We ran HSE03 on Hg2MgSTe2 (Imm2) (+1% uniaxial strain along [100]) and found that its calculated band gap is 0.6 eV. We ran SCAN on GaB3As4 (R3m) (remark: doubtful: so small a gap may close between the k-points) and found that its calculated band gap is 0.1 eV. We ran PBE0@PBE on Pb4Zn2SeTe5 (Pm) and found that its calculated band gap is 1.6 eV. We ran WC on ordered Si0.0625Ge0.9375 (P3m1) (+1% biaxial strain in the (0001) plane) and found that its calculated band gap is 0.0 eV. We ran r2SCAN on TiGe2 (P6/mmm) and found that its calculated band gap is 0.0 eV. As measured, TiGe2 (Fddd) has a band gap of 0 eV (metallic, no gap). We ran HSE06 on HfGe2TiO8 (C2/m) and found that its calculated band gap is 3.1 eV. When WV3Si2Ge2 (Pm) (+1.5% shear strain between [010] and [100]) is calculated with r2SCAN, the calculated band gap is 0.0 eV. When InGaP2 (P3m1) (-4.5% biaxial strain in the (0001) plane) is calculated with GW (G₀W₀@PBE), the calculated band gap is 1.3 eV. In experiments on unstrained InGaP2 (phase not stated), the band gap is 1.8 eV. We ran PBEsol on Sr2SnTiO6 (Pmm2) and found that its calculated band gap is 2.2 eV. When ordered Ta0.5Nb0.5B (Amm2) is calculated with AM05, the calculated band gap is 0.0 eV. We ran HSEsol on marcasite-type RuAs2 (Pnnm) (at 8 GPa) and found that its calculated band gap is 1.1 eV. Experiment gives RuAs2 (Pnnm) at ambient pressure a band gap of 0.8 eV (powder, 300 K, optical reflectance). When YSc3Ga3N7 (R3m) is calculated with BLYP, the calculated band gap is 0.6 eV. We ran HSE06@PBE on BaPbSn2O6 (P4/mmm) and found that its calculated band gap is 2.9 eV. We ran WC on PbCdS2 (P3m1) (at 1.5 GPa) and found that its calculated band gap is 1.1 eV. When cubic BAs (F-43m) (-2.4% biaxial strain in the (001) plane, other dimensions held) is calculated with PBE, the calculated band gap is 1.0 eV. When unstrained BAs (zincblende, F-43m) is measured, the band gap is 1.82 eV. We ran PBE0@PBE on MgCdZn2Si2O8 (C2) (-1.5% biaxial strain in the (010) plane) and found that its calculated band gap is 5.1 eV. When TiNiGe2 (Pmn2_1) (-2.25% biaxial strain in the (001) plane, other dimensions held) is calculated with r2SCAN, the calculated band gap is 0.0 eV. When ordered Ge0.8Si0.2 (Imma) (-3% biaxial strain in the (010) plane, other dimensions held) is calculated with PBEsol (remark: doubtful: the gap is so narrow that the bands may be crossed or inverted), the calculated band gap is 0.0 eV. As measured, unstrained Ge0.8Si0.2 (alloy, Fd-3m) has a band gap of 0.86 eV (single crystal). We ran HSE06 on VHf2TaO8 (Cmm2) and found that its calculated band gap is 2.8 eV. When Ga2AlP3 (I-4m2) is calculated with LDA, the calculated band gap is 1.5 eV. We ran GW (G₀W₀@PBE) on CaF2 (Fm-3m) (+4.5% shear strain between [001] and [110]) and found that its calculated band gap is 10.6 eV. Measurements on unstrained CaF2 (Fm-3m) find a band gap of 11.8 eV. When HfWN2 (P-3m1) is calculated with AM05, the calculated band gap is 0.0 eV. We ran rev-vdW-DF2 on FeBi2S4 (Pnma) (at 3 GPa) (remark: doubtful) and found that its calculated band gap is 0.2 eV. We ran HSE06@PBE on In4GaAlP6 (Pm) and found that its calculated band gap is 1.5 eV.